Computed values

According to PBE+U, PdZnCr4O8 (space group F-43m) has a lattice constant a of 8.586 Å.
At the PBE+U level, Ag2Mn9O19 (space group C2/m) shows a lattice constant a of 12.07 Å, a lattice constant b of 3.897 Å, a lattice constant c of 15.19 Å and a β of the conventional cell of 103.0 °.
As measured, TiPO4 (Cmcm) has a = 5.298, b = 7.911, c = 6.347 Å (X-ray diffraction, on the paper's own axes). According to PBEsol, TiPO4 (space group Cmcm) has a lattice constant a of 5.469 Å, a lattice constant b of 8.015 Å, a lattice constant c of 5.816 Å, a density of 3.722 g/cm³ and a mean distance to the nearest neighbour of 1.612 Å.
At the PBEsol level, CdMg3Sn2O8 (space group Imm2) shows a lattice constant a of 6.144 Å, a lattice constant b of 6.327 Å, a lattice constant c of 8.784 Å, a density of 5.356 g/cm³, a mean distance to the nearest neighbour of 2.058 Å and a shortest distance from O to its first shell of neighbours of 2.032 Å.
At the PBEsol level, a freestanding sheet of HfSnS2Te2 (uniaxial strain εyy = +3%, y in-plane and ⊥ shortest lattice vector) shows a lattice constant a of 3.695 Å, a lattice constant b of 6.999 Å, a mean distance to the nearest neighbour of 2.643 Å, a height between the outermost atoms of 3.237 Å, a shortest distance from Te to its first shell of neighbours of 2.909 Å and a longest distance from Te to its first shell of neighbours of 2.981 Å.
According to r2SCAN, Na3LiZn2S4 (space group Imm2) has a lattice constant a of 3.898 Å, a lattice constant b of 8.513 Å, a lattice constant c of 11.84 Å, a density of 2.832 g/cm³, a mean distance to the nearest neighbour of 2.472 Å and a shortest distance from Li to its first shell of neighbours of 2.310 Å.
As measured, NiFe (tetrataenite, P4/mmm) has a density of 8.28 g/cm³. According to PBE, NiFe (space group R-3m) has a lattice constant a of 2.516 Å, a lattice constant c of 12.39 Å, a density of 8.399 g/cm³, a mean distance to the nearest neighbour of 2.516 Å, a shortest distance from Fe to its first shell of neighbours of 2.516 Å and a longest distance from Fe to its first shell of neighbours of 2.525 Å.
According to PBEsol, PdNi6Cu2Sn3 (space group P-3m1) (at 6 GPa) has a lattice constant a of 4.149 Å, a lattice constant c of 10.21 Å, a density of 10.28 g/cm³, a mean distance to the nearest neighbour of 2.498 Å, a shortest distance from Ni to its first shell of neighbours of 2.475 Å and a longest distance from Ni to its first shell of neighbours of 3.093 Å.